Computed values

At the HSE level, Hf2TiSiO8 [P2/m, #10] (at 9 GPa) shows a theoretical direct band gap of 3.965 eV. At the PET-OMat-S (machine-learned potential) level, Mn2CuGaN [P4/mmm, #123] (remark: not the ground state; without LO-TO splitting) shows a highest Γ-point phonon frequency of 656 cm⁻¹. According to GGA-PBEsol, SnCd5SeTe5 [Cm, #8] has a formation energy from the elements of -0.31 eV atom⁻¹. According to rSCAN, monoclinic barium bismuthate [C2/m, #12] (remark: doubtful: it includes the strain energy of another functional's geometry) has a formation energy from the elements of -2.04 eV atom⁻¹. At the r²SCAN level, In3GaAl3Sb7 [R3m] (remark: doubtful: the gap is so narrow that the bands may be inverted) shows a harmonic average of the effective mass of holes over crystal directions of 0.101 m_0. According to SevenNet-0 (machine-learned potential), Ti5FeSn2O [Cm, #8] has a frequency of the lowest Γ-point optical mode (negative values denote imaginary frequencies) of 71.00 cm⁻¹. According to r2SCAN+D3(BJ), N2O (nitrous oxide) [Pnma, #62] (at 2 GPa) has an electron band mass of 1.83 m_0. At the DFT-LDA level, InSn2 [I4/mmm, #139] shows a V/N of 25.6 Å³/atom. At the BLYP level, MgFeSn [P4/nmm, #129] (spins up-up-down-down) shows a total magnetic moment per atom of 0.00 μ_B/atom. According to HSE, SrO (strontium oxide) [P63/mmc, #194] (-2% biaxial strain in the (11-20) plane) has a V/N of 16.5 Å³/atom. In experiments on unstrained SrO (Fm-3m), the volume is 17.19 Å³/atom (298 K, diffraction). According to HSE, ScIn3C3 [P63/mmc, #194] has a V/N of 15.3 Å³/atom. According to rev-vdW-DF2, HfPo [P63/mmc] has a formation energy from the elements of 0.04 eV atom⁻¹. At the GGA-PBEsol level, Ag3SO3F3 [R3, #146] (remark: doubtful: it relaxed to a cell whose proportions differ from the given one's by over 8%) shows a formation energy from the elements of -0.88 eV atom⁻¹. At the MACE-MPA-0 (machine-learned potential) level, CaYPd5AsP [P4mm, #99] shows a frequency of the lowest Γ-point optical mode (negative values denote imaginary frequencies) of 54.56 cm⁻¹. According to GGA-PBEsol, BaZn2As2 [P-3m1, #164] (+2% biaxial strain in the (0001) plane, other dimensions held) has a theoretical bandgap energy of 0.00 eV. In the lab, unstrained BaZn2As2 (tetragonal ThCr2Si2-type (beta), I4/mmm) shows a band gap of 0.23 eV (ceramic, four-probe dc conductivity). According to GGA-PBEsol, Pu2Ir [P-62m, #189] has a density of states within about 0.2 eV of the Fermi energy of 3.572 states/eV per atom, a spin polarisation in the vicinity of the Fermi level of 84.89 % and a maximum atom-resolved spin moment of 5.075 μB. At the mBJ level, NaBiTi2O6 [P4mm] shows a harmonic average of the effective mass of holes over crystal directions of 0.644 m_0. According to SOGGA11, VP2S6 [R3] (remark: doubtful: it includes the strain energy of another functional's geometry) has a formation energy from the elements of -0.18 eV atom⁻¹. According to r²SCAN, K4HgP2 [R-3m, #166] has an a-axis length of 5.654 Å, a unit-cell edge length c of 27.13 Å, a crystal density of 2.778 g/cm^3, an average nearest-neighbour interatomic distance of 2.913 Å, a minimum first-shell distance around P of 2.395 Å and a distance from P to its farthest first-shell neighbor of 2.395 Å. Measurements on it find a = 5.671 Å (single crystal, single-crystal X-ray diffraction). According to WC, Ba2AgIn2O6 [C2/m, #12] has a density of states within about 0.4 eV of the Fermi energy of 0.211 states/eV per atom. According to WC, orthorhombic tridymite (SiO2) [C2221] (+2% uniaxial strain along [100], other dimensions held) has a strain energy of 0.923 meV atom⁻¹ and an applied uniaxial stress (σ > 0 for tension) of 1.068 GPa. According to PET-OMat-S (machine-learned potential), CuGe2SeTe2 [Imm2, #44] has a Voigt–Reuss–Hill shear modulus of 15.55 GPa, an aggregate Young's modulus Y (VRH) of 39.78 GPa, a Voigt-Reuss-Hill Poisson ratio ν_VRH of 0.279, an aggregate compressional wave velocity VP of 2.958 km/s, a polycrystalline transverse sound velocity of 1.638 km/s and a Debye temperature from elastic constants of 183.6 K. According to M08-SO, petzite (Ag3AuTe2) has a theoretical direct band gap of 2.639 eV. Experiment gives it a band gap of 0.58 eV (cubic petzite, powder, 300 K, UV-Vis-NIR diffuse reflectance). At the r²SCAN level, Hf2FeNi9 [P4/mmm] shows a theoretical bandgap energy of 0.00 eV. At the GW (G0W0@HSE06) level, ordered BiSb2O4Br0.5Cl0.5 [I4/mmm, #139] shows a theoretical bandgap energy of 1.88 eV. At the r²SCAN level, MgZn6Te7 [R3m] shows a V/N of 29.3 Å³/atom. According to rev-vdW-DF2, AsOF [P21/c, #14] has a K0 of 16 GPa. At the GGA-PBEsol level, PtCu2Al [P4/mmm, #123] shows a K0 of 184 GPa. At the HSE level, PbCuSeF [P4/nmm] (remark: doubtful) shows an electron band mass of 0.53 m_0. According to GGA-PBEsol, Ti4NbCo5 [P4/mmm, #123] (-2.4% biaxial strain in the (100) plane, other dimensions held) (remark: doubtful) has a total magnetic moment per atom of 0.00 μ_B/atom. At the r2SCAN+rVV10 level, C7H7NO3Se [P-1, #2] shows a V/N of 9.8 Å³/atom. At the r²SCAN level, V2Cu [Fmmm] (+2.4% biaxial strain in the (001) plane, other dimensions held) shows an average nearest-neighbour interatomic distance of 2.550 Å, a minimum first-shell distance around V of 2.550 Å and a distance from V to its farthest first-shell neighbor of 3.246 Å.